Calculated properties

compound & symmetry & system & experimental value & theory & remark & result \\
\hline
VMo7 & R-3m & Nb substituting for V, 1 in 4 & - & optPBE-vdW & doubtful: it includes the strain energy of another functional's geometry & substitution energy 0.08 eV \\
(110) SrCaAuAg surface & F$\bar{4}$3m, No. 216 & 5.2 Å film & - & DFT-HSE06 & - & computed band gap 0.00 eV \\
(110) V$_3$Cr$_2$Ru surface & P4/mmm, No. 123 & 6.2 Å film & - & DFT-HSE06 & - & computed band gap 0.00 eV \\
RbH3O2 & Cc & P substituting for O (3-fold site), 1 in 12 & - & DFT (LDA) & - & computed largest energy gap near the Fermi level 2.522 eV; computed gap between the highest occupied and lowest unoccupied levels 0.046 eV \\
Ta2W3C5 & P-6m2 & Nb substituting for Ta, 12.5% Nb & - & DFT-r2SCAN & - & cell parameter a 2.959 Å; c-axis lattice parameter 14.27 Å; mean distance between the dopant and its 6 nearest neighbours 2.266 Å; ΔV/V (per-atom volumes) 0.007 % \\
Ge$_5$Te$_6$ & C2/m, No. 12 & - & - & r2SCAN+rVV10 & - & cell parameter a 7.017 Å; lattice parameter b 4.059 Å; c-axis lattice parameter 21.08 Å \\
CoNi$_7$ & P$\bar{6}$m2, No. 187 & - & - & DFT-r2SCAN & - & cell parameter a 4.917 Å; c-axis lattice parameter 4.033 Å \\
B$_4$PAs$_2$Sb & Pmm2, No. 25 & Si on the P site (Si$_{\mathrm{P}}$), 1 in 8 & - & DFT-HSE06 & - & substitution energy 1.32 eV \\
HfSn$_4$SSe$_9$ & - & Al on the Sn site (Al$_{\mathrm{Sn}}$) (site 2 of 4) in a sheet, 12.5% Al & - & DFT-HSE06 & - & computed largest energy gap near the Fermi level 0.641 eV; computed gap between the highest occupied and lowest unoccupied levels 0.000 eV \\
Nb$_2$CP MAX phase & - & neutral vacancy on the C sublattice (V$_{\mathrm{C}}$), 32-atom cell, from the pure elements & - & rSCAN & doubtful: it includes the strain energy of another functional's geometry & formation energy 1.46 eV \\
AuNiBi & F$\bar{4}$3m, No. 216 & neutral Au antisite on the Bi site (Au$_{\mathrm{Bi}}$), 24-atom cell, from the pure elements & - & DFT-PBEsol & - & formation energy 1.03 eV \\
W$_2$AlGe$_3$ & Amm2, No. 38 & - & - & DFT (LDA) & - & density of electronic states g(E) within roughly 0.4 eV on either side of the Fermi level 0.334 states/eV per atom \\
Ir2PdSn4 & R-3m & Zn substituting for Sn (6-fold site), 1 in 16 & - & DFT-r2SCAN & - & substitution energy 0.92 eV \\
Zn3N2 & Ia-3 & Ge substituting for Zn, 1 in 24 & Zn3N2 (cubic anti-bixbyite, Ia-3): optical gap 1.35 eV (film, optical transmittance and reflectance) & DFT-HSE06 & - & computed largest energy gap near the Fermi level 0.539 eV; computed gap between the highest occupied and lowest unoccupied levels 0.000 eV \\
ordered In$_{0.5}$Ga$_{0.5}$S & C2/c, No. 15 & - & - & DFT-r2SCAN & - & conduction-band effective mass 0.30 m₀ \\
Nb$_2$C & P$\bar{3}$m1, No. 164 & Sb on the Nb site (Sb$_{\mathrm{Nb}}$), 1 in 18 & - & r2SCAN-L & doubtful: it includes the strain energy of another functional's geometry & substitution energy 3.02 eV \\
(001) CaMnF$_6$ surface & Fm$\bar{3}$m, No. 225 & 8.1 Å film & - & DFT-r2SCAN & - & CBM depth below vacuum 6.10 eV \\
(100) Ir$_3$Cu$_4$Al$_3$ surface & P2/m, No. 10 & 5.6 Å film & - & DFT-r2SCAN & - & vacuum work function 4.59 eV \\
BaBi$_4$O$_6$Br$_2$ & I4/mmm, No. 139 & Cl on the O site (Cl$_{\mathrm{O}}$) (next to 2 Bi), 1 in 12 & - & r2SCAN+D3(BJ) & doubtful & density of electronic states g(E) within roughly 0.4 eV on either side of the Fermi level 0.084 states/eV per atom \\
Ca$_3$Au$_2$AgIn$_3$ & P31m, No. 157 & neutral vacancy on the Au sublattice (V$_{\mathrm{Au}}$), 27-atom cell & - & DFT-r2SCAN & - & mean outward displacement of first-shell atoms from the defect site -0.003 Å; greatest distance moved by any host atom 0.057 Å \\
(010) BeZnSe$_2$ surface & Pmn2$_1$, No. 31 & 7.6 Å film & - & HLE17 & - & ionization energy 7.14 eV \\
(11$\bar{2}$0) InB$_2$P$_2$As surface & P3m1, No. 156 & 7.0 Å film & - & DFT (LDA) & - & CBM depth below vacuum 4.76 eV \\
CdZnGeO$_4$ & Cmcm, No. 63 & neutral vacancy on the O sublattice (V$_{\mathrm{O}}$) (4-fold site), 28-atom cell & - & DFT-HSE06 & - & computed largest energy gap near the Fermi level 2.245 eV; computed gap between the highest occupied and lowest unoccupied levels 2.245 eV \\
Ti$_2$Mo$_2$Ru & I4/mmm, No. 139 & Zr on the Ti site (Zr$_{\mathrm{Ti}}$), 1 in 10 & - & DFT-HSE06 & - & density of electronic states g(E) within roughly 0.4 eV on either side of the Fermi level 0.423 states/eV per atom \\
Sn$_2$NiF$_6$ & - & Cr on the Ni site (Cr$_{\mathrm{Ni}}$) in a sheet, 1 in 4 & - & LDA+U & - & net magnetic moment of the simulation cell (spin only) 8 μ_B; largest on-site spin moment 2.800 μ_B \\
HfZrCGe & P$\bar{6}$m2, No. 187 & neutral vacancy on the Ge sublattice (V$_{\mathrm{Ge}}$) (next to 6 Zr), 32-atom cell & - & DFT-r2SCAN & - & mean outward displacement of first-shell atoms from the defect site -0.028 Å; greatest distance moved by any host atom 0.089 Å \\
BaPt3As & Cmcm & - & - & DFT-r2SCAN & - & computed band gap 0.00 eV \\
BaZnIn$_6$ & P4/mmm, No. 123 & neutral vacancy on the In sublattice (V$_{\mathrm{In}}$) (next to 5 In), 32-atom cell & - & DFT-r2SCAN & - & mean outward displacement of first-shell atoms from the defect site -0.377 Å; greatest distance moved by any host atom 0.597 Å \\
(11$\bar{2}$0) InAl$_4$P$_4$As surface & R3m, No. 160 & 4.0 Å film & - & DFT-r2SCAN & - & computed band gap 2.52 eV \\
(110) Ag$_3$Zn$_2$F$_8$ surface & C2/m, No. 12 & 11.1 Å film & - & DFT-HSE06 & - & computed minimum direct band gap 0.187 eV \\
Nb$_3$WMo$_2$ & Cmmm, No. 65 & - & - & DFT-r2SCAN & - & computed band gap 0.00 eV \\
(11$\bar{2}$0) RuPt$_2$Au surface & R$\bar{3}$m, No. 166 & 4.1 Å film & - & SOGGA & - & computed band gap 0.00 eV \\